Formula; Symmetry; System; Theory; Volume [Å³ per atom]; experiment
W2LiO4; Fd-3m; at 3 gigapascals; PET-OMat-S (machine-learned potential); 12.6; -
Ba2TiMoO6; Fm-3m; -; PET-OMat-S (machine-learned potential); 13.6; -
spinel Zr3N4; -; -; GGA-PBEsol; 13.4; Zr3N4 (I-43d): volume 10.94 Å³/atom (diffraction)
TiSnPb2O6; Pmm2; -; GGA-PBE; 13.8; -
Fe6Re6Eu; Immm; -; PBE+U; 15.0; -
SnNi4Lu; F-43m; (001) in-plane biaxial strain of +1%; GGA-PBE; 14.4; unstrained SnNi4Lu (F-43m): volume 14.18 Å³/atom (diffraction)
ordered Nb3In0.5Ga0.5; Pm-3; -; GGA-PBEsol; 17.5; -
RuBiO3; R3c; -; LDA; 11.6; -
TiZrHfO6; P3m1; -; MACE-MPA-0 (machine-learned potential); 10.6; -
BaSi2; I41/amd; -; GGA-PBE; 25.7; BaSi2 (P-3m1): volume 25.20 Å³/atom (diffraction)
Cu3Fe; P4/mmm; (001) in-plane biaxial strain of +1.2%; GGA-PBEsol; 11.5; -
Sc2YLaO6; P4/mmm; -; GGA-PBE; 13.3; -
ordered Ga0.5Al0.5Bi; P-4m2; uniaxial strain ε = -1% along [001]; LDA; 30.6; -
MgSb2TiS6; R3; -; GGA-PBE; 22.7; -
Nb5HfN6; R32; -; r²SCAN; 10.8; -
WVSe5; Pmn21; at 2.5 gigapascals; GGA-PBEsol; 27.1; -
24R-SiC; -; at 16 gigapascals; GGA-PBE; 9.8; SiC (24-layer polytype, R3m) at ambient pressure: volume 10.37 Å³/atom (diffraction)
NbZrHf2N4; P3m1; at 5 gigapascals; GGA-PBEsol; 11.4; -
ordered Sn0.375Si0.625; R3m; (0001) in-plane biaxial strain of +2.4%; LDA; 25.6; -
pyrochlore Hf2Lu2O7; -; -; MACE-MPA-0 (machine-learned potential); 12.7; -
ZnHg6S7; I-4m2; at 2 gigapascals; PET-MAD-S 1.6 (machine-learned potential); 24.3; -
PbGe; P63/mmc; at 4.5 GPa; GGA-PBEsol; 25.0; -
ordered Mg0.5Zn0.5O; P-4m2; -; GGA-PBE; 12.3; -
MnCdSe2; Pm; (100) in-plane biaxial strain of +3%; PET-OMat-S (machine-learned potential); 28.7; -
Pb3SnSe3Te; Pm; -; rev-vdW-DF2; 30.4; -
TaMoN2; P-3m1; -1.6% biaxial strain in the (10-10) plane; GGA-PBE; 10.3; -
ordered ZnSe0.5Te0.5; Pm; Pm chemical order, 56% hetero-pairs; PET-OMat-S (machine-learned potential); 26.5; -
GeSSe; P3m1; uniaxial strain ε = -1% along [11-20]; LDA; 19.9; -
Zr2AgInO6; I-42m; -; MACE-MPA-0 (machine-learned potential); 13.5; -
2H-SnS2; -; -; revPBE+D3(BJ); 21.6; -
Ni3Pt3Fe2; P4mm; (001) in-plane biaxial strain of +2%; PET-OMat-S (machine-learned potential); 13.2; -
AlNi6Pd; P4/mmm; -; EAM (force field); 12.0; -